Formula & Space group & System & Functional & Remark & Result & experiment \\
\hline
trigonal TiVRuC & P-3m1 & Ir_Ru, with 12.5% iridium & DFT-PBE & - & density of states within about 0.4 eV of the Fermi level 0.729 states/eV per atom & - \\
tetragonal PbCaTa2O6 & I-42m & N_O (2-fold site), with 16.7% nitrogen & DFT (r2SCAN) & - & density of states within about 0.4 eV of the Fermi level 0.233 states/eV per atom & - \\
D022 TaAl3 & I4/mmm & (100) surface, 7.7 Å film & RPBE & doubtful: it includes the strain energy of another functional's geometry & surface energy 1.96 J/m2 & - \\
Ti3Nb2Ru5 & P2/m & - & DFT (LDA) & - & density of states within about 0.4 eV of the Fermi level 0.842 states/eV per atom & - \\
monoclinic ordered W0.5Mo0.5Se2 & C2/m & freestanding sheet, 1-layer & PBE+D3(BJ) & - & cleavage energy 0.57 J/m2 & - \\
tetragonal MnFeCo & I4mm & - & DFT-PBEsol & - & volume 10.9 Å³/atom & - \\
Li2TaSbO6 & R3 & neutral Sb vacancy, 40-atom cell & DFT (LDA) & - & mean outward shift of the defect site's first shell of neighbours 0.222 Å; largest shift of a host atom 0.596 Å & - \\
(11-20)-oriented trigonal ordered In0.5Ga0.5P surface & P3m1 & slab thickness = 4.0 Å & HSE06@PBE & - & theoretical band gap 2.63 eV & bulk In0.5Ga0.5P (alloy, F-43m): band gap = 1.9 eV (298 K, direct, random alloy (disordered Ga/In)) \\
(100)-oriented monoclinic ordered Sn0.4Ge0.6 surface & C2/m & 18.7-Å-thick slab passivated with hydrogen & vdW-DF-C09 & - & work function 4.40 eV & - \\
hercynite (FeAl2O4) & - & - & DFT-PBEsol & - & largest spin moment on one atom 3.344 μB & - \\
hexagonal V2WTa3C6 & P-6 & - & DFT (r2SCAN) & doubtful: it includes the strain energy of another functional's geometry & energy of mixing from VTaC2 and WTaC2 in the P-6 structure 3.144 meV/atom & - \\
(001)-oriented rock-salt ScN surface & - & slab thickness = 6.7 Å & PW91 & doubtful: it includes the strain energy of another functional's geometry & surface energy 1.15 J/m2 & - \\
khatyrkite (Al2Cu) & - & neutral v_Cu, 24-atom supercell & DFT (LDA) & - & density of states within about 0.4 eV of the Fermi level 0.366 states/eV per atom & - \\
HfTiV2O8 & Immm & - & SevenNet-l3i5 (machine-learned potential) & - & volume 11.0 Å³/atom & - \\
rhombohedral AlInO3 & R3c & - & HSEsol & - & theoretical band gap 3.77 eV & - \\
hexagonal TiPdGe & P-62m & - & DFT-PBE & doubtful & density of states within about 0.2 eV of the Fermi level 0.496 states/eV per atom & - \\
(0001)-oriented hexagonal WRh3 surface & P6_3/mmc & slab thickness = 6.5 Å & BLYP & - & density of states within about 0.2 eV of the Fermi level 1.389 states/eV per atom & - \\
ZrTiCu2 & Cm & Ag substituting for Cu (site 1 of 3), 1 in 12 & DFT-PBEsol & - & density of states within about 0.4 eV of the Fermi level 1.077 states/eV per atom & - \\
(11-20)-oriented trigonal ordered Mg0.5Cd0.5Se surface & P3m1 & slab thickness = 6.5 Å & DFT-PBEsol & - & theoretical band gap 2.12 eV & - \\
rhombohedral ordered AlP0.5As0.25Sb0.25 & R3m & Si_Sb, site fraction 1/4 & DFT-PBE & - & lattice constant a 4.013 Å; lattice constant c 39.95 Å; mean distance from the doped site to its 4 nearest neighbours 2.427 Å; change in volume per atom -2.014 % & - \\
tetragonal NaLaSn2O6 & I-42m & - & SevenNet-0 (machine-learned potential) & - & volume 13.3 Å³/atom & - \\
(10-10)-oriented trigonal RhCo2 surface & P-3m1 & slab thickness = 4.5 Å & PET-OMat-S (machine-learned potential) & - & surface energy 2.28 J/m2 & - \\
Pd & - & (111) film, about 11 Å thick, with Co for the outermost Pd & DFT (LDA) & - & density of states within about 0.2 eV of the Fermi level 1.268 states/eV per atom; spin polarisation near the Fermi level -65.49 %; largest spin moment on one atom 1.985 μB & - \\
Ta2Nb2BC & P-3m1 & - & DFT (LDA) & - & volume 13.7 Å³/atom & - \\
monoclinic ordered GeS0.5Se0.5 & P2_1/m & freestanding sheet, 1-layer & rev-vdW-DF2 & - & electron affinity 3.49 eV & - \\
rhombohedral InTe & R3m & - & PBEsol+D3(BJ) & - & theoretical band gap 0.21 eV & InTe (tetragonal TlSe-type, I4/mcm): band gap = 0.4 eV (77 K, scanning tunnelling spectroscopy) \\
cubic BaTiO3 & Pm-3m & - & PET-MAD-S 1.6 (machine-learned potential) & - & volume 12.7 Å³/atom & volume = 13.14 Å³/atom (298 K, diffraction) \\
trigonal Hf2MoSiC4 & P3m1 & Ti_Hf (site 1 of 2), site fraction 1/8 & DFT-PBEsol & - & substitution energy -0.09 eV & - \\
trigonal ordered In0.5Ga0.5Se0.5Te0.5 & P3m1 & freestanding sheet, number of layers: 3 & PBE+D3(BJ) & - & cleavage energy 0.43 J/m2 & - \\
BaIr2P2 & I4/mmm & (101) surface, 11.3 Å film & DFT-PBEsol & - & work function 4.08 eV & - \\
(0001)-oriented β-Si3N4 surface & P6_3/m & slab thickness = 7.3 Å & HSEsol & - & theoretical smallest direct gap 3.230 eV & bulk Si3N4 (cubic spinel, Fd-3m): band gap = 4.8 eV (powder, soft X-ray absorption and emission spectroscopy) \\
GaAlN2 & Cm & C substituting for N (site 2 of 6), 1 in 12 & DFT-PBEsol & - & lattice constant a 16.49 Å; lattice constant b 3.135 Å; lattice constant c 5.120 Å; mean distance from the doped site to its 4 nearest neighbours 1.954 Å; change in volume per atom 1.116 % & - \\